Experiment gives HfO2 (phase not stated) an electron affinity of 2.7 eV.
Q: What does optB88-vdW give for the (001) surface of monoclinic HfO2 (space group P21/c) (5.2 Å film)?
A: The electron affinity is 3.24 eV.

Task: estimate the HSE06@PBE result for the (010) surface plane of monoclinic GeN4Si2 (space group P21/m) (slab thickness = 6.0 Å).
Answer: electron affinity 4.10 eV

Task: estimate the PBEsol result for the (11-20) surface plane of hexagonal Al2P3Sc (space group P-6m2) (slab thickness = 3.6 Å).
Answer: electron affinity 4.64 eV

Q: What does HSE06@PBE give for the (11-20) surface plane of trigonal ZnSiN2 (zinc silicon nitride) (space group P3m1) (slab thickness = 9.1 Å)?
A: The electron affinity is 3.61 eV.

As measured, ZrO2 (phase not stated) has an electron affinity of 2.5 eV.
Task: estimate the HSEsol result for the (001) surface of ZrO2 (space group Pnma) (19.4 Å film).
Answer: electron affinity 1.80 eV

Experimentally, the (100) surface of Ga2O3 (C2/m) has an electron affinity of 4 eV (single crystal, (100) face, photoemission spectroscopy).
Task: estimate the HSE06@PBE result for the (100) surface plane of monoclinic gallium sesquioxide (slab thickness = 12.1 Å).
Answer: electron affinity 4.75 eV

Q: What does PBEsol give for the (111) surface plane of α-germanium (9.8-Å-thick slab passivated with hydrogen)?
A: The electron affinity is 4.02 eV.

Q: What does PBEsol give for the (11-20) surface plane of rhombohedral ScAlO3 (scandium orthoaluminate) (space group R3c) (slab thickness = 5.1 Å)?
A: The electron affinity is 2.82 eV.

Experimentally, SrTiO3 (Pm-3m) has an electron affinity of 3.9 eV.
Q: What does PBE give for the (100) surface plane of tetragonal strontium titanium trioxide (slab thickness = 5.6 Å)?
A: The electron affinity is 2.35 eV.

Q: What does PBE give for the (11-20) surface plane of rhombohedral AlInO3 (space group R3c) (slab thickness = 5.2 Å)?
A: The electron affinity is 4.87 eV.

Task: estimate the LDA result for a 2D form of orthorhombic MoS4W (space group Pmma) (1 layer thick).
Answer: electron affinity 4.04 eV

Q: What does LDA give for a 2D form of orthorhombic MoO6W (space group Pmn21) (1 layer thick) (remark: doubtful)?
A: The electron affinity is 7.37 eV.